{"formula": "orthorhombic CdPb₂S₂Se", "sg": "#44", "xc": "evGW0@r2SCAN", "theoretical minimum direct band gap [eV]": 1.654}
{"formula": "tetragonal zinc tungstate (ZnWO₄)", "sg": "#88", "xc": "DFT-HSE06", "theoretical minimum direct band gap [eV]": 3.823}
{"formula": "chalcopyrite cadmium tin phosphide", "sg": "#122", "case": "+1.5% biaxial strain in the (001) plane", "xc": "DFT-r2SCAN", "theoretical minimum direct band gap [eV]": 0.667, "expt.": "unstrained CdSnP2 (chalcopyrite, I-42d): band gap 1.17 eV (298 K, direct)"}
{"formula": "orthorhombic BrCl₃Sn", "sg": "#31", "case": "at 2 GPa", "xc": "DD-r2SCANH", "theoretical minimum direct band gap [eV]": 5.675}
{"formula": "rhombohedral ClHHfS", "sg": "#160", "xc": "rev-vdW-DF2", "theoretical minimum direct band gap [eV]": 2.507}
{"formula": "monoclinic N₂STe₂Y₄", "sg": "#12", "case": "-1.6% uniaxial strain along [001]", "xc": "DFT-HSE06", "theoretical minimum direct band gap [eV]": 1.771, "ΔE vs. the undeformed cell [meV/atom]": 0.613, "uniaxial tensile stress (negative in compression) [GPa]": -0.685}
{"formula": "rhombohedral Cd₄S₅Zn", "sg": "#160", "case": "+2.4% biaxial strain in the (0001) plane, other dimensions held", "xc": "vdW-DF2", "theoretical minimum direct band gap [eV]": 1.109}
{"formula": "trigonal boron monosulfide (BS)", "sg": "#164", "xc": "v2-sregTM", "theoretical minimum direct band gap [eV]": 3.453}
{"formula": "ZrTiO4", "sg": "P-421m", "case": "+2% uniaxial strain along [001]", "xc": "RS-DDH", "theoretical minimum direct band gap [eV]": 3.942, "expt.": "unstrained ZrTiO4 (alloy, Pbcn): band gap 3.65 eV (diffuse reflectance at room temperature)"}
{"formula": "tetragonal strontium hafnate", "case": "-1.5% uniaxial strain along [110]", "xc": "SCAN+rVV10", "theoretical minimum direct band gap [eV]": 4.636, "expt.": "SrHfO3 (Pnma): band gap 6.1 eV (film, spectroscopic ellipsometry)"}
{"formula": "rhombohedral Hg₄Mg₃Se₂Te₅", "sg": "#160", "case": "-0.8% uniaxial strain along [0001]", "xc": "DFT-HSE06", "theoretical minimum direct band gap [eV]": 0.591, "ΔE vs. the undeformed cell [meV/atom]": 0.361, "uniaxial tensile stress (negative in compression) [GPa]": -0.436}
{"formula": "trigonal S₆SnZr₂", "sg": "#164", "case": "-3.6% biaxial strain in the (0001) plane", "xc": "HSE06+D3", "theoretical minimum direct band gap [eV]": 2.144, "reciprocal of the direction-averaged inverse hole effective mass [m₀]": 0.379, "ΔE vs. the undeformed cell [meV/atom]": 33.50, "avg. in-plane stress (+ = tension) [GPa]": -6.715}
{"formula": "tetragonal AgCrLiO₄", "sg": "#82", "xc": "DD-RSH-CAM", "theoretical minimum direct band gap [eV]": 4.159}
{"formula": "rhombohedral AsBiHgSe", "sg": "#160", "xc": "MN15", "theoretical minimum direct band gap [eV]": 1.773}
{"formula": "monoclinic BaGa₄O₈Pb", "sg": "#6", "xc": "DFT-PBEsol", "theoretical minimum direct band gap [eV]": 3.319}
{"formula": "hexagonal AsBa₂BiLi₂", "sg": "#187", "case": "on the lattice of Li2Ba2SbBi", "xc": "PBE0", "theoretical minimum direct band gap [eV]": 1.786}
{"formula": "CuBGe4N4", "sg": "P-43m", "xc": "DFT-HSE06", "theoretical minimum direct band gap [eV]": 2.072}
{"formula": "rhombohedral LaGaO3", "sg": "R-3c", "case": "+5.4% shear strain between [0001] and [1-100]", "xc": "r2SCANh", "theoretical minimum direct band gap [eV]": 5.401, "expt.": "unstrained LaGaO3 (orthorhombic perovskite, Pnma): band gap 4.4 eV"}
{"formula": "Sr3Pb5O8", "sg": "I4mm", "case": "on the lattice of Ba3Pb5O8", "xc": "DD-r2SCANH", "theoretical minimum direct band gap [eV]": 3.310, "median optical transition energy E_med [eV]": 6.480}
{"formula": "monoclinic GeSn₂Te₃", "sg": "#15", "xc": "BEEF-vdW", "theoretical minimum direct band gap [eV]": 0.253}
{"formula": "tetragonal CrCu₂Se₄", "sg": "#121", "case": "+2% uniaxial strain along [001]", "xc": "r2SCANh", "theoretical minimum direct band gap [eV]": 0.978}
{"formula": "monoclinic AgAuB₂O₄", "sg": "#5", "xc": "HSE06+D3", "theoretical minimum direct band gap [eV]": 3.744}
{"formula": "calcite-type manganese carbonate", "case": "+2% uniaxial strain along [0001]", "xc": "mBJ", "theoretical minimum direct band gap [eV]": 4.614}
{"formula": "monoclinic C₁₂H₁₆CdN₂S₈", "sg": "#12", "xc": "HSE06+D3(BJ)", "theoretical minimum direct band gap [eV]": 2.329}
{"formula": "monoclinic AuCdKS₂", "sg": "#13", "xc": "N12-SX", "theoretical minimum direct band gap [eV]": 3.418}
{"formula": "NaC9H7O7", "sg": "P-1", "xc": "DD-r2SCANH", "theoretical minimum direct band gap [eV]": 6.296}
{"formula": "monoclinic HfPtS₆Zr", "sg": "#8", "xc": "HISS", "theoretical minimum direct band gap [eV]": 2.276}
{"formula": "monoclinic ruthenium tetroxide (RuO₄)", "sg": "#15", "case": "-1% biaxial strain in the (100) plane", "xc": "HSE06+D3(BJ)", "theoretical minimum direct band gap [eV]": 3.546}
{"formula": "cubic CaNa₃S₄Y", "sg": "#215", "xc": "DFT (LDA)", "theoretical minimum direct band gap [eV]": 3.021}
{"formula": "monoclinic tin(II) oxalate (SnC₂O₄)", "sg": "#15", "case": "-0.5% biaxial strain in the (001) plane", "xc": "GLLB-SC", "theoretical minimum direct band gap [eV]": 3.886}
{"formula": "orthorhombic Na₂PtS₂", "sg": "#71", "case": "+1.6% uniaxial strain along [010]", "xc": "WC", "theoretical minimum direct band gap [eV]": 1.419}
{"formula": "tetragonal strontium aluminum niobate (Sr₂AlNbO₆)", "sg": "#123", "case": "-1% uniaxial strain along [001]", "xc": "HSE12", "theoretical minimum direct band gap [eV]": 2.876}